Task: estimate the r2SCAN+rVV10 result for Ga1 I1 Te1 (P2₁/c, no. 14) (remark: without LO-TO splitting).
Answer: maximum zone-center phonon frequency (no LO-TO splitting) 238 1/cm

Q: What does DFT (r2SCAN) give for anatase (titanium(IV) oxide) (remark: without LO-TO splitting)?
A: The maximum zone-center phonon frequency (no LO-TO splitting) is 631 1/cm.
When it is measured, the highest zone-centre phonon is 639 cm⁻¹ (anatase, powder, Raman).

Q: What does DFT (r2SCAN) give for ilmenite-type magnesium metagermanate (remark: without LO-TO splitting)?
A: The maximum zone-center phonon frequency (no LO-TO splitting) is 714 1/cm.
In the lab, it shows a highest zone-centre phonon of 722 cm⁻¹ (powder, Raman and infrared spectroscopy).

Q: What does r2SCAN+rVV10 give for Au1 Cd1 Cs1 Se2 (Cmme, no. 67) (remark: without LO-TO splitting)?
A: The maximum zone-center phonon frequency (no LO-TO splitting) is 233 1/cm.

Q: What does DFT (r2SCAN) give for K2Li2HfTe4 (C2/m) (remark: without LO-TO splitting)?
A: The maximum zone-center phonon frequency (no LO-TO splitting) is 371 1/cm.

Q: What does hybrid DFT (HSE06) give for bismuth magnesium titanate (R3, no. 146) (remark: without LO-TO splitting)?
A: The maximum zone-center phonon frequency (no LO-TO splitting) is 720 1/cm.

Task: estimate the r2SCAN+rVV10 result for Cu2ZnSiSe4 (Pc) (remark: without LO-TO splitting).
Answer: maximum zone-center phonon frequency (no LO-TO splitting) 413 1/cm

Task: estimate the r2SCAN+rVV10 result for TlInCl2 (Fm-3m) (remark: without LO-TO splitting).
Answer: maximum zone-center phonon frequency (no LO-TO splitting) 140 1/cm

Task: estimate the DFT (r2SCAN) result for F8 I1 Sc3 (P4/mmm, no. 123) (remark: without LO-TO splitting).
Answer: maximum zone-center phonon frequency (no LO-TO splitting) 619 1/cm

Task: estimate the DFT (r2SCAN) result for Cl4 Li2 Pd1 (C2/m, no. 12) (remark: without LO-TO splitting).
Answer: maximum zone-center phonon frequency (no LO-TO splitting) 347 1/cm

Task: estimate the DFT (r2SCAN) result for rock-salt lead monotelluride (Fm3̄m, no. 225) (remark: without LO-TO splitting).
Answer: maximum zone-center phonon frequency (no LO-TO splitting) 18 1/cm
In experiments on it, the highest zone-centre phonon is 25.81 cm⁻¹ (rocksalt, single crystal, 100 K, inelastic neutron scattering).

Q: What does DFT (r2SCAN) give for GePS (Cmcm) (remark: without LO-TO splitting)?
A: The maximum zone-center phonon frequency (no LO-TO splitting) is 458 1/cm.